Crystal & Space group & Case & Method & Volume per atom [Å³ per atom] & lab value \\
\hline
cubic CaTi2GeO6 & Fm-3m, no. 225 & - & PBEsol & 11.3 & - \\
tetragonal MgGaAlSe4 & I-4, no. 82 & - & PET-MAD-S 1.6+D3(BJ) (machine-learned potential) & 25.0 & - \\
tetragonal SmRuSi & P4/nmm, no. 129 & +2.4% biaxial strain in the (001) plane & MACE-MPA-0 (machine-learned potential) & 20.7 & unstrained SmRuSi (P4/nmm): volume 19.50 Å³/atom (diffraction) \\
monoclinic TaNb2VO10 & Pm, no. 6 & - & PET-OMat-S+D3(BJ) (machine-learned potential) & 13.8 & - \\
tetragonal BaRhAgAs2 & I-4m2, no. 119 & -1.5% biaxial strain in the (001) plane & PBEsol & 21.6 & - \\
tetragonal Sr2ZrTiO6 & P4/mmm, no. 123 & - & LDA & 12.6 & - \\
trigonal InGa2Sb3 & P3m1, no. 156 & - & PET-OMat-S+D3(BJ) (machine-learned potential) & 30.9 & - \\
HgBa2CuO4 & P4/mmm & +0.5% uniaxial strain along [100] & PBEsol & 17.9 & - \\
tetragonal ordered Cd0.5Hg0.5O & P4/mmm, no. 123 & - & PBE & 14.3 & Cd0.5Hg0.5O (C2/m): volume 15.04 Å³/atom (diffraction) \\
PbSb2O6 & R-3m & at 1.5 GPa & PET-OMat-S (machine-learned potential) & 13.3 & PbSb2O6 (P-31m) at ambient pressure: volume 14.49 Å³/atom (diffraction) \\
Cd2SSe & P4/mmm & - & r²SCAN+rVV10 & 21.3 & - \\
tetragonal Ag2InTaO5 & P4mm, no. 99 & at 15 GPa & PBE & 13.1 & - \\
4H-SiC & - & started as P63mc & r2SCAN & 10.3 & SiC (R3m): volume 10.36 Å³/atom (diffraction) \\
Sn2GeTe3 & P-3m1 & +2% biaxial strain in the (11-20) plane & PBE & 31.9 & - \\
orthorhombic P2Te3 & Pnma, no. 62 & - & PBE+D3(BJ) & 25.7 & - \\
CSi4 & Imma & - & PBE & 15.9 & - \\
trigonal ordered Sn0.25Si0.75 & P3m1, no. 156 & at 3 GPa & r2SCAN & 22.7 & - \\
trigonal ordered AlAs0.5Sb0.5 & P3m1, no. 156 & +1% uniaxial strain along [1-100] & PBE+D3 & 26.9 & - \\
NbWS4 & Cm & +2.4% biaxial strain in the (100) plane & PBE+D3(BJ) & 18.5 & - \\
tetragonal ordered GeS0.5Se0.5 & P4/mmm, no. 123 & - & optB88-vdW & 22.2 & - \\
hexagonal PtSi & P63mc, no. 186 & - & PBE & 19.7 & PtSi (Pnma): volume 14.79 Å³/atom (diffraction) \\
monoclinic HfSSe & C2/m, no. 12 & - & PET-OMAD-S+D3(BJ) (machine-learned potential) & 21.5 & - \\
RbO & Fm-3m & - & WC & 21.9 & - \\
rhombohedral ordered In0.6Ga0.4Sb & R3m, no. 160 & +1.5% biaxial strain in the (0001) plane & MACE-MPA-0 (machine-learned potential) & 34.3 & - \\